DFT results

Bi2 O8 Ta1 Y1 [#65]
functional: DFT (r2SCAN)
absorption of a small sphere in water (400 to 700 nm): 5.1 μm²/μm³
absorption of a small sphere in water (700 to 1350 nm): 8.9 μm²/μm³

Hf1 Nd2 S5 [#62]
functional: hybrid DFT (HSE06)
remark: 4f levels left out
calculated band gap: 1.81 eV

Ba1 Cr2 O8 Sr2 [#5]
functional: r2SCAN+U
net magnetic moment: 0.15 μB per atom

Sc2MgIn9 [P4/mmm]
functional: DFT (r2SCAN)
remark: elastically unstable
density: 6.87 g/cm³

Br8 Ce1 Cs1 K2 [#10]
functional: r2SCAN+rVV10
quadrupole coupling size (K): 1.47 MHz
highest NQR line (K): 0.836 MHz

Ca3 In2 Pd6 [#229]
functional: DFT (r2SCAN)
electrons per atom (filled shells, Pd 4d): 9.5
band centre from the Fermi level (filled shells, Pd 4d): -2.86 eV
electrons per atom (filled shells, In 5s): 1.4
band centre from the Fermi level (filled shells, In 5s): -5.81 eV
electrons per atom (filled shells, In 5p): 2.2
band centre from the Fermi level (filled shells, In 5p): -3.00 eV

post-perovskite CaRhO3
functional: DFT (r2SCAN)
elastic constant (C11): 382 GPa
elastic constant (C12): 105 GPa
elastic constant (C13): 77.8 GPa
elastic constant (C22): 229 GPa
elastic constant (C23): 133 GPa
elastic constant (C33): 351 GPa

O9 Sr4 Ta2 [#14]
functional: DFT (r2SCAN)
volume: 14.3 Å³ per atom

Fe1 Ga1 La4 [#2]
functional: DFT (r2SCAN)
states at the Fermi level: 0.83 per eV per atom

Ag1 Al1 Cu1 Mg3 Y3 [#174]
functional: DFT (r2SCAN)
interband ε2 (3 eV): 6.6
interband ε2 (5 eV): 6.2

Nb1 O4 Sc1 [#30]
functional: DFT (r2SCAN)
bulk modulus: 168 GPa

Br6 Cs1 Sr1 V1 [#149]
functional: hybrid DFT (HSE06)
sizes of the largest moments within atomic spheres (V): 1.85 μB

Al2 Nb6 Ni1 [#189]
functional: DFT (r2SCAN)
states at the Fermi level per eV per atom of its element (Nb 4d): 0.79
states at the Fermi level per eV per atom of its element (Ni 3d): 0.58
states at the Fermi level per eV per atom of its element (Al 3p): 0.21

C4H14F6N2O6P2U2 [#14]
functional: r2SCAN+rVV10
energy above hull: 68 meV/atom
cohesive energy: 4.76 eV/atom
density: 4.03 g/cm³
formation energy with spin-orbit coupling: -1.572 eV/atom

Ba2ZnN [Pnma]
functional: r2SCAN+rVV10
reflectance (450 nm): 29 %
reflectance (550 nm): 28 %
reflectance (633 nm): 30 %
reflectance (650 nm): 29 %

C2 In1 Li1 N4 [#60]
functional: DFT (r2SCAN)
electron mass (along a): 0.53 m_e
electron mass (along b): 2.1 m_e
electron mass (along c): 7.0 m_e

Ca2 I6 Sr1 [#12]
functional: r2SCAN+rVV10
hole density of states mass: 1.2 m_e
effective density of valence states at 300 K: 3.3e+19 per cm³
distance to the next valence band: 0.17 eV

Mn3 O8 Pd1 [#166]
functional: r2SCAN+U+rVV10 shifted to the HSE06 gap
refractive index at 589 nm (across c): 2.92
refractive index at 589 nm (along c): 2.29

F1 Mn1 O1 [#92]
functional: r2SCAN+U
formation energy: -2.38 eV per atom

Ca3Ir2In3 [Pnma], 193Ir Mössbauer spectrum
functional: DFT (r2SCAN)
isomer shift against Ir metal (Ir): 0.54 mm/s

Ag1 Ga2 Mn1 [#123]
functional: DFT (r2SCAN)
volume: 15.4 Å³ per atom

B4 Ba1 F2 O6 [#9]
functional: DFT (r2SCAN)
electron mass (normal to the ab plane): 0.57 m_e
electron mass (along b): 0.82 m_e
electron mass (along a): 0.85 m_e

BaZnBi2 [P4/nmm]
functional: r2SCAN+rVV10
reflectance (450 nm): 52 %
reflectance (550 nm): 41 %
reflectance (633 nm): 36 %
reflectance (650 nm): 35 %

Br1 C4 Cl1 N2 S2 [#62]
functional: r2SCAN+rVV10
volume: 18.0 Å³ per atom
lab value: volume 18.59 Å³/atom (100 K, diffraction)